{"compound": "intermetallic MoFePtNi", "space_group": "P4mm, No. 99", "method": "PBE", "formation enthalpy [eV atom⁻¹]": -0.12}
{"compound": "Mo4Se5STe2", "system": "sheet", "method": "LDA", "remark": "doubtful", "ionization potential [eV]": 5.38}
{"compound": "ordered Ge0.5Si0.5O2", "space_group": "Cmmm, No. 65", "system": "N_{O} center (next to 2 Ge and 1 Si), 1 in 16", "method": "PBE", "a [Å]": 6.146, "b-axis lattice constant [Å]": 6.229, "unit-cell parameter c [Å]": 2.806, "⟨d⟩ from the doped site to its 3 NNs [Å]": 1.874, "lattice volume change on a per-atom basis [%]": 0.962}
{"compound": "ordered Mg0.4Zn0.6O", "space_group": "Imm2, No. 44", "system": "N_{O} center (next to 3 Mg and 1 Zn), 10% N", "method": "r2SCAN", "calculated energy gap between occupied and unoccupied states [eV]": 0.813}
{"compound": "ferroelectric LiTaO3", "space_group": "R3c", "system": "N substituting for O, 16.7% N", "method": "r2SCAN", "total spin magnetic moment of the cell [μ_B]": 1, "largest single-site spin moment (m_max) [μ_B]": 0.291}
{"compound": "W", "space_group": "Im-3m", "method": "PBE", "electronic DOS in a window of about ±0.2 eV centered on the Fermi energy [states/eV per atom]": 0.447, "avg. Fermi velocity v_F [10⁵ m/s]": 8.060}
{"compound": "L21 MnCo2Ti(110) surface", "system": "6.2 Å film", "method": "PW91", "electronic DOS in a window of about ±0.2 eV centered on the Fermi energy [states/eV per atom]": 0.935, "electron spin polarization in an energy window around E_F [%]": -5.55, "largest single-site spin moment (m_max) [μ_B]": 3.387}
{"compound": "α-Cs3Sb2Cl9", "space_group": "P321, No. 150", "system": "Bi_{Sb} center, 1 in 4", "method": "LDA", "substitution energy [eV]": -0.22}
{"compound": "hafnium nickel phosphide Hf4NiP", "space_group": "P4/mcc, No. 124", "system": "(101) surface, 6.0 Å film", "method": "PBEsol", "vacuum work function [eV]": 3.67}
{"compound": "CdCaAsBr(11-20) surface", "space_group": "P-6m2, No. 187", "system": "4.8 Å film", "method": "PBEsol", "ionization potential [eV]": 4.82}
{"compound": "yttrium aluminum indium nitride YAlInN3", "space_group": "P3m1, No. 156", "system": "(11-20) surface, 8.1 Å film", "method": "PBEsol", "specific surface energy [J/m²]": 1.80}
{"compound": "intermetallic TiAu2(001) surface", "space_group": "I4/mmm, No. 139", "system": "16.9 Å film", "method": "r2SCAN", "remark": "doubtful: it includes the strain energy of another functional's geometry", "specific surface energy [J/m²]": 1.74}
{"compound": "aluminum tantalum vanadium oxide Al2TaVO8", "space_group": "I-4, No. 82", "method": "PBEsol", "remark": "doubtful", "orientationally averaged effective hole mass (harmonic average) [m_e]": 2.339}
{"compound": "hafnium titanium nitride Hf2Ti5N7", "space_group": "C2/m, No. 12", "method": "PBE", "electronic DOS in a window of about ±0.4 eV centered on the Fermi energy [states/eV per atom]": 0.398}
{"compound": "GaAl2Sb3", "space_group": "I-4m2", "system": "Si substituting for Sb (next to 4 Al), 1 in 15", "method": "r2SCAN", "a [Å]": 4.348, "unit-cell parameter c [Å]": 18.31, "⟨d⟩ from the doped site to its 4 NNs [Å]": 2.454, "lattice volume change on a per-atom basis [%]": -1.709}
{"compound": "B12P6As3BiSb2", "space_group": "Pm, No. 6", "method": "PBEsol", "electron band mass [m_e]": 0.27}
{"compound": "indium telluride In3Te4", "space_group": "Fd-3m, No. 227", "method": "r²SCAN+D3(BJ)-ATM", "electronic DOS in a window of about ±0.4 eV centered on the Fermi energy [states/eV per atom]": 0.327}
{"compound": "ordered Sn0.5Si0.5O2(010) surface", "space_group": "Cmmm, No. 65", "system": "6.4 Å film", "method": "r2SCAN", "ionization potential [eV]": 7.84}
{"compound": "Hf2SSe2Te", "space_group": "Pm, No. 6", "system": "sheet, 4 layers", "method": "PBE+rVV10L", "remark": "doubtful", "vacuum work function [eV]": 4.95}
{"compound": "Ca2NH(10-10) surface", "space_group": "P-3m1, No. 164", "system": "6.0 Å film", "method": "LDA", "electron affinity (EA) [eV]": 1.90}
{"compound": "ordered Ga0.5Al0.5N(100) surface", "space_group": "Pmn21, No. 31", "system": "6.3 Å film", "method": "PBEsol", "average nearest-neighbor distance [Å]": 1.840, "height difference between the highest and lowest nuclei in the film [Å]": 4.805, "closest atom–atom distance [Å]": 1.790}
{"compound": "lanthanum iridium germanide LaIrGe3", "space_group": "I4mm, No. 107", "system": "V_{La}^{0} center, 25-atom cell", "method": "PBE", "electronic DOS in a window of about ±0.4 eV centered on the Fermi energy [states/eV per atom]": 0.359}
{"compound": "In", "space_group": "I4/mmm", "system": "(100) surface, 10.1 Å film", "method": "PET-OMAD-S (machine-learned potential)", "remark": "doubtful", "specific surface energy [J/m²]": 0.47, "experimental value": "In (I4/mmm): mean surface energy 0.6 J/m²"}
{"compound": "BN", "space_group": "Fmm2, No. 42", "method": "HSE06", "calculated smallest valence-to-conduction band gap at the same k-point [eV]": 5.936, "experimental value": "BN (hexagonal (h-BN), P63/mmc): smallest direct gap 6.45 eV (film, doped, 300 K, photocurrent excitation spectroscopy)"}
{"compound": "Ge2PBr", "space_group": "Pmn21", "system": "sheet, 2 layers", "method": "LDA", "electron affinity (EA) [eV]": 4.35}
{"compound": "intermetallic Fe2Co", "system": "(010) film, about 8 Å thick ({110} on the underlying cubic axes), with Al for the outermost Fe", "method": "PBEsol", "electronic DOS in a window of about ±0.2 eV centered on the Fermi energy [states/eV per atom]": 0.791, "electron spin polarization in an energy window around E_F [%]": -32.94, "largest single-site spin moment (m_max) [μ_B]": 2.296}
{"compound": "MgZnO2", "space_group": "Pm", "system": "Cu substituting for Mg (site 3 of 3), 1 in 6", "method": "r2SCAN", "substitution energy [eV]": 5.05}
{"compound": "SnGeSb4Te8", "space_group": "C2/m, No. 12", "method": "HSE06@PBE", "remark": "doubtful: the step to a band edge, which was taken from another method's bands, may not hold here", "calculated smallest valence-to-conduction band gap at the same k-point [eV]": 0.278}
{"compound": "tetragonal FeZr2(101) surface", "system": "6.3 Å film", "method": "LDA", "electronic DOS in a window of about ±0.2 eV centered on the Fermi energy [states/eV per atom]": 1.343}
{"compound": "zirconium tantalum carbide ZrTa3C4", "space_group": "P21/m, No. 11", "system": "V_{C}^{0} center (next to 3 Ta and 3 Zr), 32-atom cell, from the pure elements", "method": "r2SCAN", "E_f [eV]": 1.17}
{"compound": "WCu2P2Cl2", "system": "Ta_{W} center in a sheet, 1 in 4", "method": "r²SCAN+rVV10", "total spin magnetic moment of the cell [μ_B]": 1, "largest single-site spin moment (m_max) [μ_B]": 0.159}
{"compound": "3R-InCuO2(11-20) surface", "system": "8.4 Å film", "method": "PBE", "average nearest-neighbor distance [Å]": 1.922, "height difference between the highest and lowest nuclei in the film [Å]": 6.710, "closest atom–atom distance [Å]": 1.831}